crystal, symmetry, case, functional, remark, result, experiment
Zr2TiO, C2/c, -, HSE, -, E_f -1.42 eV atom⁻¹, -
Cu2ZnCdV2O8, C2/m, -, r2SCAN+D3(BJ), -, average electron effective mass 5.82 m0, -
ordered Mg0.5Zn0.5Se, P3m1, -, GGA-PBEsol, -, hole effective mass mh* harmonically averaged over directions 0.344 m0; polycrystalline shear modulus in the Voigt-Reuss-Hill approximation 19.20 GPa; Hill Young's modulus EH 51.60 GPa; C11 82.42 GPa; C12 43.37 GPa, -
AlGaSnI6, R3, "uniaxially strained by +1% along [1-100], zero transverse strain", PET-OMat-S+D3(BJ) (machine-learned potential), -, minimum optical phonon frequency ω_min at the Γ point (imaginary modes negative) 23.10 cm-1, -
ZrMoS3Te, P3m1, -, r2SCAN+rVV10, -, minimum optical phonon frequency ω_min at the Γ point (imaginary modes negative) 24.33 cm-1, -
CrAu5, Pmmm, -, HSE, -, computed VBM–CBM gap 0.00 eV, -
GaAl2N3, P63mc, -, GGA-PBEsol, -, computed VBM–CBM gap 3.16 eV, "GaAl2N3 (alloy, P63mc): band gap = 4.87 eV (film, optical transmittance and reflectance)"
fluorite-type strontium chloride, -, "(001) biaxial strain, ε = -3%", r²SCAN, -, computed VBM–CBM gap 5.85 eV, unstrained SrCl2 (Fm-3m): band gap = 7.5 eV
Ga3BSb4, P-4m2, -, HSE, without LO-TO splitting, highest optical phonon frequency at Γ 513 cm-1, -
Cd2YAsO6, R3, -, MACE-MPA-0 (machine-learned potential), -, minimum optical phonon frequency ω_min at the Γ point (imaginary modes negative) 80.06 cm-1, -
MgK2ZnH5F, I4mm, -, r²SCAN, -, cell volume per atom 12.3 Å3/atom, -
strontium superoxide, P2/m, -, DFT-LDA, -, N(E) within ~0.2 eV of EF 0.873 states/eV per atom, -
In2SSeTe, Cm, -, DFT-LDA, -, cell volume per atom 29.0 Å3/atom, -
wolframite-type scandium niobate, P2/c, -2% uniaxial strain parallel to [001], GGA-PBEsol, -, minimum optical phonon frequency ω_min at the Γ point (imaginary modes negative) 137.1 cm-1; mean high-frequency relative permittivity 5.460; long-wavelength index of refraction (isotropic average) 2.337, -
ordered Zr0.5Ti0.5Se2, P2/m, "(100) biaxial strain, ε = +3%", HSE06+D3(BJ), -, minimum optical phonon frequency ω_min at the Γ point (imaginary modes negative) 62.56 cm-1, -
Hf4Ru, I4/m, -, r²SCAN, -, computed VBM–CBM gap 0.00 eV, -